Simulation summary

Formula	Space group	System	experiment	Theory	Remark	Result
tetragonal WBaO4	-	-	-	PBE+D3	the highest of several in any direction	LO phonon at Γ 876 cm⁻¹
Ba3Ho2P4S16	Pbcn	on the r2SCAN structure	-	an optimally tuned hybrid	4f levels left out	computed band gap 4.25 eV
InYBa2Te5	No. 36	-	band gap 1.36 eV (powder, diffuse reflectance)	PBE+D3	-	computed least direct gap 0.67 eV
ZnCu2SiS4	No. 31	-	a = 7.437, b = 6.4, c = 6.139 Å (single crystal, 296 K, single-crystal X-ray diffraction, on the paper's own axes)	PBEsol	-	lattice constant a 7.282 Å; lattice constant c 6.076 Å